First-principles data

Task: estimate the r2SCAN result for SrZn2Ga (R-3m).
Answer: lowest optical phonon at the zone centre (negative if imaginary) 25.54 cm⁻¹

Q: What does PBEsol give for FeIr7 (Fm-3m) (remark: not the ground state; without LO-TO splitting)?
A: The highest zone-center phonon frequency is 213 cm-1.

Task: estimate the r2SCAN result for Ga2SeTe2 (No. 9) (-1.5% (010) biaxial strain, out-of-plane dimension fixed).
Answer: static dielectric constant 12

Q: What does vdW-DF-C09 give for Al2BiSbO8 (No. 71)?
A: The lowest optical phonon at the zone centre (negative if imaginary) is 45.95 cm⁻¹.

Q: What does MACE-MPA-0 (machine-learned potential) give for Mg3Cd3Zn2O8 (No. 99)?
A: The formation energy is -1.8 eV/atom.

Q: What does r2SCAN give for La6MnZnN2 (No. 139) (+2.4% isotropic strain within the (110) plane) (remark: doubtful: the cell isn't fully relaxed)?
A: The lowest optical phonon at the zone centre (negative if imaginary) is -227.7 cm⁻¹.

Task: estimate the r2SCAN result for Al3AsSb2 (No. 156) (P = 2 GPa).
Answer: lattice constant a 4.212 Å, lattice constant c 10.33 Å, density 4.181 g/cm³, mean distance to the nearest neighbour 2.542 Å, shortest distance from As to its first shell of neighbours 2.444 Å and longest distance from As to its first shell of neighbours 2.532 Å

Q: What does PBEsol give for Ti2NbCN2 (No. 44)?
A: The longitudinal speed of sound in a polycrystal is 9.406 km/s, the transverse speed of sound in a polycrystal is 5.586 km/s and the elastic Debye temperature is 857.2 K.

Q: What does r2SCAN give for Ga2Al2As3Sb (No. 35)?
A: The calculated smallest direct gap is 0.824 eV.

Q: What does PBEsol give for monoclinic Ag2CO3 (under +1.5% shear between [001] and [010])?
A: The energy relative to the unstrained cell is 0.211 meV/atom and the shear stress is 0.363 GPa.

Task: estimate the LDA result for A15 Nb3Si (Pm-3n) (+1% uniaxial strain along [110]).
Answer: volume 16 Å³/atom
In the lab, unstrained Nb3Si (Pm-3m) shows a volume of 18.79 Å³/atom (diffraction).

Task: estimate the r2SCAN result for GaAl4PAs4 (No. 44) (P = 6 GPa).
Answer: lowest optical phonon at the zone centre (negative if imaginary) 76.64 cm⁻¹

Q: What does r2SCAN give for Ba2LaTaO6 (No. 148) (-3% isotropic strain within the (0001) plane) (remark: without LO-TO splitting)?
A: The highest zone-center phonon frequency is 816 cm-1.

Task: estimate the BLYP result for NaAg2AuS2 (C2/m).
Answer: volume 28 Å³/atom

Task: estimate the HSE06+BSE result for CsLiZnO2 (No. 156).
Answer: refractive index at 589 nm with excitons 2.108

Task: estimate the r2SCAN result for beta-Ga2O3 (No. 12) (-1.5% isotropic strain within the (010) plane).
Answer: energy relative to the unstrained cell 5.646 meV/atom and mean in-plane stress, positive in tension -5.809 GPa